Computed values

(113) Sc2NiGa8 surface [P4/mmm, No. 123] by RPBE -> RPBE molecular adsorption energy of N2 -0.25 eV
(10-10) AlZr4N3 surface [P6_3/mmc, No. 194] by DFT-r2SCAN -> r2SCAN E_ads(H2O, molecular) -0.83 eV
SrSn3Te4 [R-3m, No. 166] by r2SCAN+rVV10 -> G 28 GPa, elastic modulus 68 GPa
CoIr3 [Pm-3m, No. 221] by DFT-r2SCAN -> G 185 GPa, elastic modulus 465 GPa
double perovskite Ba2CoWO6 by DFT-r2SCAN -> density ρ 7.66 g cm⁻³, energy above the convex hull of competing phases -20 meV per atom, cohesive energy Ec 6.00 eV atom⁻¹
AgCuHgGeS4 [I-4] by r2SCAN+rVV10 -> density ρ 5.64 g cm⁻³, energy above the convex hull of competing phases 6 meV per atom, cohesive energy Ec 3.38 eV atom⁻¹
BaNb4O11 [P6_322, No. 182] by DFT-HSE06 -> formation enthalpy -2.8 eV atom⁻¹
SrCu2GeS4 [P3221] by the study of doping limits (r2SCAN, against HSE06's band edges) -> n-type pinning energy below the CBM 1.12 eV, p-type doping limit relative to the valence band maximum -0.22 eV
ZnSiAsP [Cc, No. 9] by G0W0 with spin-orbit coupling -> calculated band-gap energy 1.9 eV
Ti3WC4 [R-3m, No. 166] by r2SCAN+rVV10 -> mean atomic volume 10 Å³ per atom
(100) orthorhombic YAlO3 surface by band alignment in G0W0 (on r2SCAN's bands) -> G0W0 ionization potential of the most stable surface 8.62 eV, E_vac − E_CBM (G0W0, most stable face) 0.24 eV
GaSnF5 [C2/c] by DFT-r2SCAN -> density ρ 4.81 g cm⁻³, energy above the convex hull of competing phases 20 meV per atom, cohesive energy Ec 4.17 eV atom⁻¹
ZrGeTe [P4/nmm] by r2SCAN+rVV10 -> density ρ 7.07 g cm⁻³, cohesive energy Ec 5.10 eV atom⁻¹, Fermi-level density of states 0.177 per eV per atom [observed: density = 7.66 g/cm³ (tetragonal, X-ray density)]
Sr6Sb3O2 [I4/mmm, No. 139] by r2SCAN+rVV10 -> density ρ 4.68 g cm⁻³, energy above the convex hull of competing phases 72 meV per atom, cohesive energy Ec 4.21 eV atom⁻¹, Fermi-level density of states 0.50 per eV per atom
ferrite (Fe), (110) surface by RPBE -> RPBE-calculated hydrogen adsorption energy ΔE_H* -0.58 eV
CaHgO2 [R-3m] by a fit to the RPA's screening (on r2SCAN's bands) -> range-separation parameter 1.33 Å⁻¹
huebnerite MnWO4 by DFT-HSE06 -> formation enthalpy -2.2 eV atom⁻¹ [observed: formation enthalpy = -1305 kJ/mol, or -2.254 eV/atom (monoclinic, 298 K)]
Al15VW8O48 [P312, No. 149] by DFT-HSE06 -> formation enthalpy -2.6 eV atom⁻¹
Ca3Pt8Hg [R3m, No. 160] by r2SCAN+rVV10 -> bulk modulus B 160 GPa
Cu2InAlSe3S [P1, No. 1] by r2SCAN+rVV10 -> G 27 GPa, elastic modulus 73 GPa
ScNi4P2 [P4_2/mnm, No. 136] by DFT (LDA) -> mean atomic volume 12 Å³ per atom
CrCd4In7Sn4As16 [I-4], (103) surface by r2SCAN+rVV10 -> E_surf 0.8 J/m2
Ca2Pb3O8 [C2/m, No. 12] by DFT-r2SCAN -> magnetic moment per atom 0.0 Bohr magnetons per atom
Cu16MgFe7Sn8Se32 [I-42m, No. 121] by DFT-r2SCAN -> G 24 GPa, elastic modulus 64 GPa
(001) Ni2Be surface [I4/mmm, No. 139] by DFT-r2SCAN -> E_surf 2.7 J/m2
Mg(IO3)2 [P2_1, No. 4] by DFT-r2SCAN -> density ρ 4.65 g cm⁻³, energy above the convex hull of competing phases -116 meV per atom, cohesive energy Ec 3.36 eV atom⁻¹
CsCrO3Cl [P21/c] by DFT-r2SCAN -> density ρ 3.26 g cm⁻³, energy above the convex hull of competing phases 6 meV per atom, cohesive energy Ec 4.22 eV atom⁻¹
BiNbO4 [Pnna, No. 52] by G₀W₀@r2SCAN -> calculated Eg^G₀W₀ 4.47 eV [observed: band gap = 3.08 eV (powder, diffuse reflectance)]
Mn2Co3Si [Cmmm] by DFT-r2SCAN -> largest atomic magnetic moment 3.29 μB, magnetisation μ0M 1.59 T, magnitude of the spin polarization at the Fermi level 72 %, energy by which FM order is favored over the best competing order 41 meV per magnetic atom
SrBi5O9 [P1, No. 1] by r2SCAN+rVV10 -> density ρ 8.33 g cm⁻³, energy above the convex hull of competing phases 95 meV per atom, cohesive energy Ec 4.18 eV atom⁻¹
(221) V2IrB2 surface [Pnnm, No. 58] by DFT-PBEsol -> E_vac − EF 4.9 eV
KRe2O4F7 [P2/c] by r2SCAN+rVV10 -> density ρ 5.27 g cm⁻³, energy above the convex hull of competing phases -27 meV per atom, cohesive energy Ec 4.83 eV atom⁻¹